| Formula | Symmetry | Functional | Atomic volume [Å³/atom] | measured |
|---|---|---|---|---|
| InO3Y | P63/mmc | r²SCAN | 14.2 | InO3Y (P63cm): volume = 13.86 Å³/atom (diffraction) |